Mg5ZnO6 [P-6m2], at 8 GPa by HSE06 => calculated smallest direct gap 4.911 eV
InAl3Ga3P4Sb3 [Cm], +1.5% biaxial strain in the (001) plane by optB88-vdW => calculated smallest direct gap 0.329 eV
Cd3Sn3Se2Te4 [#12], at the lattice parameters of Pb3Sn3Se2Te4 by HISS (remark: doubtful) => calculated smallest direct gap 0.809 eV
BeCdGe2As4 [#82], -2% [001] uniaxial strain by DSH+SOC => calculated smallest direct gap 1.134 eV
Sn4TiS4Se6 [#156] by HISS => calculated smallest direct gap 1.535 eV
B3As2Sb [#119] by HSE03 => calculated smallest direct gap 1.367 eV
zinc orthostannate [#55] by optB86b-vdW => calculated smallest direct gap 1.461 eV
Ba3Ti2O7 [#42] by HSE06 => calculated smallest direct gap 4.026 eV
AgHg2AlSe3S [#8] by AM05 => calculated smallest direct gap 0.200 eV
BaCu2O2 [I41/amd], +4.5% shear strain between [001] and [100] by PBEsol+D3(BJ) => calculated smallest direct gap 1.274 eV
BaCdOPo [#186] by DD-r2SCANH => calculated smallest direct gap 1.940 eV
KLiBe2As2 [#164] by HSE12s => calculated smallest direct gap 2.268 eV
BiTaS4 [I41/a] by r2SCAN+D3(BJ)-ATM => calculated smallest direct gap 1.288 eV
Al2BiSbO8 [Immm] by HISS+SOC => calculated smallest direct gap 3.709 eV
W3MoS3Se5 [#156], +2% equibiaxial strain in (0001) by HSE06+D3(BJ) => calculated smallest direct gap 1.065 eV
Na2LaTlI6 [#146], P = 3 GPa by PBEsol => calculated smallest direct gap 2.689 eV
GaAl2N3 [#156], +2% equibiaxial strain in (0001) by DD-r2SCANH => calculated smallest direct gap 4.800 eV [experiment: GaAl2N3 (alloy, P63mc): band gap = 4.87 eV (film, optical transmittance and reflectance)]
stannite Cu2CdSiTe4, under biaxial strain of +1.5% in the (001) plane, other dimensions fixed by GW (G0W0@PBEsol) => calculated smallest direct gap 0.784 eV
B3P2Sb [P3m1], -0.5% biaxial strain in the (0001) plane by TASK => calculated smallest direct gap 2.004 eV
SrSn2N2 [R-3m], on the lattice of CaSn2N2 by r2SCANh => calculated smallest direct gap 1.905 eV
Ga2Se2Te [#109], uniaxial [001] strain of +1%, laterally clamped by r2SCAN+SOC => calculated smallest direct gap 1.958 eV
GaAl5PAs5 [#156], -2.4% equibiaxial strain in (0001) by GW (G0W0@r2SCAN) => calculated smallest direct gap 2.675 eV
TeAsCl [#186], uniaxial [1-100] strain of +2.4%, laterally clamped by r2SCAN+rVV10 => calculated smallest direct gap 1.313 eV
CsLiZnO2 [#156] by B1WC => calculated smallest direct gap 3.252 eV
BaCaSn2Te4 [#10] by HSE06 => calculated smallest direct gap 1.518 eV, orientationally averaged effective hole mass (harmonic average) 0.278 m0
GaAl4N5 [#71], P = 6 GPa by evGW0@r2SCAN => calculated smallest direct gap 5.506 eV
GaAlPBi [#156], at the lattice parameters of GaAlPSb by HISS+SOC (remark: doubtful: the gap is so narrow that the bands may be crossed or inverted) => calculated smallest direct gap 0.151 eV
Mg4Bi2AsPO12 [Amm2], at 6 GPa by HSE06 => calculated smallest direct gap 5.044 eV
thallous fluoride [#129], P = 2 GPa by rVV10 => calculated smallest direct gap 2.619 eV
cadmium indium selenide [#87] by HSE06 => calculated smallest direct gap 1.946 eV [experiment: CdIn2Se4 (pseudocubic, P-42m): smallest direct gap = 1.72 eV (300 K, optical)]
aluminum monoxycarbide [#166], P = 12 GPa by mBJ => calculated smallest direct gap 1.938 eV
barium monoaluminate [#182], uniaxial [1-100] strain of +1.5%, laterally clamped by B3LYP+SOC => calculated smallest direct gap 5.947 eV, strain energy Es 1.523 meV atom⁻¹, tension-positive uniaxial stress 2.115 GPa [experiment: unstrained BaAl2O4 (P63): band gap = 5.8 eV (approximate)]